DFT results

Compound & Symmetry & Case & experimental value & Theory & Result \\
\hline
GeS2 & P-4m2, tetragonal & - & GeS2 (amorphous): bulk modulus = 13.5 GPa & r2SCAN+rVV10 & K0 32 GPa \\
Fe4AlGe & C2/m & - & - & r²SCAN & cell volume per atom 12.4 A^3/atom \\
Ni11O18 & C2/m, monoclinic & - & - & r2SCAN+U & largest atomic magnetic moment 1.65 μB; magnetization 0.00 T; E(lowest non-FM order) − E(FM) -83 meV per magnetic atom \\
BaAl2O4 & P1, triclinic & - & BaAl2O4 (P6322): volume = 14.88 Å³/atom (diffraction) & r²SCAN & cell volume per atom 14.7 A^3/atom \\
Cd2Sn2SbP3 & C2 & - & - & AMSET without the carriers' screening of phonons (r2SCAN's bands fitted to HSE06's, with spin-orbit coupling) & POP share of the total electron scattering rate at 300 K (pure crystal) 95 %; n-type power factor anisotropy at 300 K (AMSET, best-axis peak over worst-axis value at the same doping) 1.2; n-type PF_max at 300 K (AMSET, best axis) 9.0 μW/(cm K²); electron conductivity σn at 300 K (10¹⁹ electrons/cm³, AMSET) 1521 S/cm; AMSET carrier mobility at an n-type doping level of 10¹⁹ cm⁻³ and T = 300 K 949 cm²/Vs \\
Hf2AsSe2 & R-3m, rhombohedral & - & - & r2SCAN+D4 & E_form -1.37 eV atom⁻¹ \\
cubic pyrochlore Bi2Ti2O7 & - & - & - & a calculation of effective masses (r2SCAN on HSE06's structure, without spin-orbit coupling) & abs(Ec↑ − Ec↓) 0.00 eV; energy separation to the next conduction band at the CBM 0.00 eV; minimum VB1–VB2 splitting over states near the VBM 0.00 eV; lowest hole effective mass in any crystal direction 3.93 mₑ; largest principal effective mass of holes 3.93 mₑ; absolute VBM offset between spin channels 0.00 eV \\
ZnSc8Hf3Zr4N16 & R3m, rhombohedral & - & - & r²SCAN & cell volume per atom 11.5 A^3/atom \\
K2ThCl6 & P-62m, hexagonal & - & - & HSE06 & theoretical direct band gap 5.33 eV \\
PbCu2O2 & C2/c, monoclinic & temperature: 300 & - & Boltzmann equation in PET-MAD, on a structure that the potential relaxed and DFT didn't & average lattice thermal conductivity at 300 K from the Boltzmann transport equation with a machine-learned potential 2.99 W/m·K; largest principal value of the lattice thermal conductivity tensor at 300 K (machine learning interatomic potential, phonon BTE) 3.70 W/m·K; lattice contribution to the thermal conductivity at 300 K, minimized over direction (Boltzmann equation, ML interatomic potential) 2.55 W/m·K; κL anisotropy (max/min) at 300 K from the phonon BTE with an ML potential 1.45; κL,avg (300 K, isotopically pure, BTE, MLIP) 3.00 W/m·K; mean relative phonon linewidth at 300 K (BTE, machine-learning potential) 2.23 % \\
CuTaCOF6 & P213 & (210) surface & - & r2SCAN+U+rVV10 & surface energy σ 0.14 J m⁻² \\
Pb2Cd3O7 & Cmc21, orthorhombic & - & - & HSE06 & theoretical bandgap energy 0.74 eV \\
Bi4Ti3O12 & R-3 & - & - & DD-RSH-CAM with spin-orbit coupling & theoretical Eg^dir − Eg (DD-RSH-CAM) 0.09 eV \\
InGaTe2 & I4/mcm & - & - & HSEsol & E_form -0.35 eV atom⁻¹ \\
Sc2O & Fd-3m, cubic & - & - & PBEsol & net spin moment 0.00 μB/atom \\
Nb2MoO8 & P21, monoclinic & - & - & r2SCAN+rVV10 & calculated density 5.14 g cm⁻³; E_compound − E_competing phases 12 meV per atom; cohesive energy (E_coh) 6.46 eV atom⁻¹ \\
ordered RbInTe0.5S1.5 & Fmm2, orthorhombic & - & - & Meep, on r2SCAN+rVV10 with the gap of HSE06 & extinction ratio of the wire grid at 193 nm 32.7 dB; WGP transmittance at 193 nm 26 % \\
Hf2CI2 & P-3m1, trigonal & - & - & r²SCAN & calculated density 8.94 g cm⁻³; E_compound − E_competing phases 84 meV per atom; cohesive energy (E_coh) 5.52 eV atom⁻¹; density of states at the Fermi level 0.13 per eV per atom \\
Lu4As3Se & Cmmm & spin-orbit: if heavy & - & the Boltzmann equation for a metal (on r2SCAN's electron-phonon coupling, with PBEsol's spin-orbit correction) & intrinsic (phonon-limited) resistivity ρe-ph at T = 300 K (r²SCAN plus SOC correction, if any) 16.02 μΩ-cm; electrical resistivity due to phonon scattering at 300 K in the direction of highest conductivity (r²SCAN plus any spin-orbit coupling correction) 15.95 μΩ-cm; ρ_max/ρ_min over directions (r2SCAN, SOC-corrected where applicable) 1.01; electronic mean free path ℓ at T = 300 K from r²SCAN, with any spin–orbit coupling correction included 15.9 nm; Drude relaxation time at 300 K (r2SCAN, with any spin-orbit correction) 18.0 fs; ρ(300 K) for 8 nm × 8 nm wire (r2SCAN, SOC-corrected where applicable) 32.7 μΩ-cm \\
MgTe8 & C2 & temperature: 300 & - & Boltzmann equation in r2SCAN+rVV10 & BTE-calculated mean phonon thermal conductivity κph at 300 K using the r²SCAN functional 0.66 W/m·K; 300 K lattice thermal conductivity (LTC) in the lowest-κ direction from r2SCAN Boltzmann transport calculations 0.35 W/m·K; r2SCAN Boltzmann-transport lattice thermal conductivity anisotropy (highest/lowest direction) at 300 K 3.24; average phonon linewidth-to-frequency ratio at 300 K from the Boltzmann transport equation with r2SCAN 4.81 %; off-diagonal fraction κOD/κL at 300 K (BTE, r2SCAN) 16.03 % \\
Cs2KBi & P63/mmc, hexagonal & temperature: 300 & - & Boltzmann equation in r2SCAN+rVV10 & BTE-calculated mean phonon thermal conductivity κph at 300 K using the r²SCAN functional 0.49 W/m·K; 300 K lattice thermal conductivity (LTC) in the lowest-κ direction from r2SCAN Boltzmann transport calculations 0.48 W/m·K; r2SCAN Boltzmann-transport lattice thermal conductivity anisotropy (highest/lowest direction) at 300 K 1.07; average phonon linewidth-to-frequency ratio at 300 K from the Boltzmann transport equation with r2SCAN 4.69 %; off-diagonal fraction κOD/κL at 300 K (BTE, r2SCAN) 13.15 % \\
InAl2Sb3 & Cmc21, orthorhombic & - & - & r2SCAN+rVV10 & K0 53 GPa \\
FrNb3O8 & P21/m, monoclinic & temperature: 300 & - & r²SCAN & c-axis lattice thermal conductivity at 300 K from the Boltzmann transport equation with r2SCAN 1.75 W/m·K \\
CaYbCdSb2 & Cmc21, orthorhombic & - & - & HSE06 & theoretical bandgap energy 0.50 eV \\